{"formula": "rock-salt PbSe", "sg": "Fm-3m", "case": "+3% uniaxial strain along [110], other dimensions held", "experimental value": "unstrained PbSe (rocksalt, Fm-3m): smallest direct gap = 0.29 eV (300 K, direct)", "xc": "GW (G0W0 from PBEsol)", "calculated smallest direct gap [eV]": 0.760}
{"formula": "hexagonal BiSe₄Ta", "sg": "P6̄m2", "xc": "PBE+D3(BJ)", "lattice parameter a [angstrom]": 3.557, "c-axis lattice parameter [angstrom]": 13.24, "ρ_calc [g/cm^3]": 8.078, "mean distance to the closest neighbouring atom [angstrom]": 2.754}
{"formula": "trigonal Cd₂Se₂SnTe", "sg": "P3m1", "case": "under 6 GPa pressure", "xc": "DFT-PBE", "volume [Å3/atom]": 24.2}
{"formula": "rhombohedral ordered MgS₀.₅Se₀.₅", "sg": "R3̄m", "xc": "DFT-PBEsol", "calculated smallest direct gap [eV]": 2.696}
{"formula": "Nb2O5", "sg": "Pmm2", "experimental value": "Nb2O5 (phase not stated): density = 4.6 g/cm³ (given as specific gravity)", "xc": "DFT-PBEsol", "lattice parameter a [angstrom]": 3.807, "b-axis lattice constant [angstrom]": 7.314, "c-axis lattice parameter [angstrom]": 6.184, "ρ_calc [g/cm^3]": 5.126, "mean distance to the closest neighbouring atom [angstrom]": 1.917, "minimum first-shell distance around Nb [angstrom]": 1.882}
{"formula": "trigonal Pb₂S₃Sn", "sg": "P3̄m1", "xc": "LAK", "calculated smallest direct gap [eV]": 0.688}
{"formula": "tetragonal O₂Zr", "case": "under 1.5 GPa pressure", "xc": "DFT-PBEsol", "change in cell volume [%]": -0.787}
{"formula": "ZrSi", "sg": "Cmmm", "case": "on the lattice of TiSi", "xc": "DFT (LDA)", "mean distance to the closest neighbouring atom [angstrom]": 2.604, "mean Zr-site bond distance (CN = 12) [angstrom]": 2.698}
{"formula": "cubic Ba₂O₆PbTi", "sg": "Fm3̄m", "xc": "DFT-PBE", "volume [Å3/atom]": 14.6}
{"formula": "orthorhombic As₃Ga₂In", "sg": "Imm2", "case": "-0.5% biaxial strain parallel to (010)", "xc": "MACE-MPA-0 (machine-learned potential)", "strain energy per atom [meV atom⁻¹]": 0.450, "⟨σ_∥⟩ (tension positive) [GPa]": -0.563}
{"formula": "TaSi3C4", "sg": "P3m1", "case": "+1.6% uniaxial strain along [11-20]", "xc": "DFT-PBE", "electronic density of states near the Fermi level (within about 0.4 eV) [states/eV per atom]": 0.151}
{"formula": "tetragonal PW", "sg": "I4₁md", "case": "uniaxial strain ε = +2% along [100]", "experimental value": "unstrained PW (Pnma): volume = 14.39 Å³/atom (diffraction)", "xc": "DFT-PBEsol", "volume [Å3/atom]": 14.4}
{"formula": "tetragonal BiInLaRh₂", "sg": "I4mm", "xc": "DFT (LDA)", "electronic density of states near the Fermi level (within about 0.2 eV) [states/eV per atom]": 0.731}
{"formula": "NbReS4", "sg": "P-6m2", "xc": "PBE+D3(BJ)", "volume [Å3/atom]": 17.7}
{"formula": "2H delafossite AgCoO₂", "case": "+0.75% biaxial strain parallel to (0001)", "xc": "DFT-PBEsol", "strain energy per atom [meV atom⁻¹]": 1.263, "⟨σ_∥⟩ (tension positive) [GPa]": 2.490}
{"formula": "tetragonal AlHf₂Ni₂", "sg": "P4/mbm", "xc": "DFT-PBE", "lattice parameter a [angstrom]": 6.984, "c-axis lattice parameter [angstrom]": 3.299, "ρ_calc [g/cm^3]": 10.35, "mean distance to the closest neighbouring atom [angstrom]": 2.594, "minimum first-shell distance around Hf [angstrom]": 2.590, "longest Hf–neighbour distance in the first coordination sphere [angstrom]": 2.671}